DFT results

1. Be3ZnS3Se [R3m]: AM05 computed maximum gap around the Fermi energy 1.566 eV, computed E_gap (HOMO-LUMO) 1.566 eV
2. Hf2IrAl3 [P63/mmc]: DFT-r2SCAN unit-cell parameter a 5.221 Å, c 8.404 Å
3. Ta2Ti3C5(010) surface [Immm], 6.5-Å-thick slab: DFT-r2SCAN WF 3.73 eV
4. In3GaAl2As6 [Pm], Ge at the Al position (Ge_Al) (site 2 of 2), substitution level 1/4: DFT-HSE06 (remark: doubtful: it includes the strain energy of another functional's geometry) ΔE_sub 1.97 eV
5. antiferroelectric PbZrO3, Hf at the Zr position (Hf_Zr), substitution level 1/8: r²SCAN0+SOC computed maximum gap around the Fermi energy 4.625 eV, computed E_gap (HOMO-LUMO) 4.625 eV
6. ordered Cd0.5Hg0.5Te [P3m1], Al at the Cd position (Al_Cd) (site 3 of 3), substitution level 1/9: optB88-vdW (remark: doubtful: it includes the strain energy of another functional's geometry) ΔE_sub 0.10 eV
7. Ru2AlSi(110) surface [P4/mmm], 4.1-Å-thick slab: DFT (LDA) DOS within ~0.2 eV of EF 1.128 states/eV per atom
8. Ti2Pt2In [P4/mbm]: r²SCAN+SOC DOS within ~0.2 eV of EF 0.599 states/eV per atom
9. Cs3Au2I [P4/mmm], neutral Cs vacancy (next to 4 Au, 6 Cs and 4 I), 24-atom cell: DFT-r2SCAN (remark: doubtful: the result may have an error that comes from the set-up or the analysis) average outward displacement of the defect's nearest neighbors 0.141 Å
10. CuAsO4 [C2/c], N at the O position (N_O) (site 2 of 2), x_N = 12.5%: LC-ωPBE (remark: doubtful) computed maximum gap around the Fermi energy 7.620 eV
11. MgCdZnS3(010) surface [Imm2], 7.9-Å-thick slab: DFT-PBEsol surface energy γ 0.51 J/m^2
12. TaNiGa [F-43m], neutral Ta antisite on the Ga site (Ta_Ga), vs. pure elements, 24 atoms/cell: DFT-PBEsol E_f 3.89 eV
13. MgFe4Rh5 [P4/mmm]: DFT-HSE06 (remark: doubtful: it includes the strain energy of another functional's geometry) ΔEf -0.60 eV per atom
14. Mn3TeO8 [C2/m], N at the O position (N_O) (site 1 of 3), x_N = 12.5%: r²SCAN+rVV10 (remark: not the ground state) unit-cell parameter a 9.279 Å, b lattice parameter 5.863 Å, c 4.639 Å, mean dopant–neighbour distance over the 3 closest atoms 1.914 Å, atomic volume change ΔΩ/Ω0 1.245 %
15. Sr4PdZn3 [Pmm2], Au substituting for Zn (site 3 of 3), 1 in 12: HSE12s DOS within ~0.4 eV of EF 0.595 states/eV per atom
16. Ag3Te [Pm-3m], (111) surface, 9.8 Å film: r²SCAN+SOC DOS within ~0.2 eV of EF 0.204 states/eV per atom
17. CaAlSiN3 [P21]: r²SCAN+D3(BJ) volume per atom 11.6 Å3/atom
18. Cs3Bi3S3TeSe2 [Cm]: DFT-PBEsol (remark: doubtful) hole eff. mass (directional harmonic avg.) 0.646 mₑ
19. Ti2ZnN [P63/mmc], Cr substituting for Zn, 1 in 8: DFT-HSE06 DOS within ~0.4 eV of EF 0.355 states/eV per atom, spin polarisation in the vicinity of the Fermi level 3.12 %, total spin magnetic moment of the cell 3.699 μ_B, highest spin moment of any atom 3.873 μ_B
20. CaAuAl2(001) surface [Cmcm], 14.0-Å-thick slab: r²SCAN+SOC WF 4.15 eV
21. MnS2, As at the S position (As_S) in a sheet, substitution level 1/24: DFT-r2SCAN (remark: doubtful: the moment doesn't fit the electron count, so bands are partly filled on this k-mesh) total spin magnetic moment of the cell 35.17 μ_B, highest spin moment of any atom 3.179 μ_B
22. Ta2NiGe [P21/m]: PET-OMat-S (machine-learned potential) ΔEf -0.30 eV per atom
23. Ag3AsO4 [R3c]: DFT-HSE06 computed maximum gap around the Fermi energy 1.419 eV, computed E_gap (HOMO-LUMO) 1.419 eV; vs experiment: Ag3AsO4 (P-43n): band gap = 1.55 eV (powder, diffuse reflectance)
24. Ca5Pd4Ag(101) surface [P4/mmm], 13.7-Å-thick slab: GAM (remark: doubtful: it includes the strain energy of another functional's geometry) surface energy γ 1.12 J/m^2